NbMn2 [I4/mmm] (no spin) was studied in r²SCAN+rVV10, where its ΔHf equals 0.28 eV atom⁻¹. In the lab, NbMn2 (C14 Laves, MgZn2-type, P63/mmc) shows a formation enthalpy of -45.04 kJ/mol (298 K, drop isoperibolic calorimetry in Ni bath). Within r²SCAN+rVV10, Sb₂F₅ [Pnnm, No. 58] is found to have a ΔHf of -2.33 eV atom⁻¹. Within r²SCAN+U, CoPdTiO6 [P2/c] is found to have a ΔHf of -1.54 eV atom⁻¹. Within r²SCAN+D4, Bi₂ZnTiO₆ (bismuth zinc titanate) [P2, No. 3] is found to have a ΔHf of -1.83 eV atom⁻¹. AuSbO [Imma] was studied in r²SCAN+rVV10, where its ΔHf equals -0.52 eV atom⁻¹. Within r²SCAN+rVV10, Cu₂HgRuSe₄ [Pca2₁, No. 29] is found to have a ΔHf of -0.27 eV atom⁻¹. Cs₅KAsI₃ [P4/nmm, No. 129] was studied in r²SCAN, where its ΔHf equals -1.20 eV atom⁻¹. Within r²SCAN, AlB2-type niobium diboride [P6/mmm, No. 191] is found to have a ΔHf of -0.75 eV atom⁻¹. Experimentally, it has a formation enthalpy of -255.9 kJ/mol (298 K, fluorine bomb calorimetry). BiAl₃Te₆ [C2, No. 5] was studied in r²SCAN+rVV10, where its ΔHf equals -0.38 eV atom⁻¹. Within r²SCAN+rVV10, Cu₂CdMn₃O₈ [P4₃32, No. 212] is found to have a ΔHf of -1.65 eV atom⁻¹. Co₃Zn₄ [R3̄m, No. 166] was studied in r²SCAN, where its ΔHf equals 0.04 eV atom⁻¹. Gd₂IrO₅ [Immm, No. 71] was studied in r²SCAN, where its ΔHf equals -2.53 eV atom⁻¹. Within HSE06, KLaReTcO₆ [P6̄m2, No. 187] is found to have a ΔHf of -2.01 eV atom⁻¹. Within r²SCAN, La₃V₄O₁₂ [Pm, No. 6] is found to have a ΔHf of -3.17 eV atom⁻¹. Cu2FeAlO5 [P1] was studied in r²SCAN+U, where its ΔHf equals -1.75 eV atom⁻¹. Ca₂MoCu [Cmcm, No. 63] was studied in r²SCAN, where its ΔHf equals 0.02 eV atom⁻¹.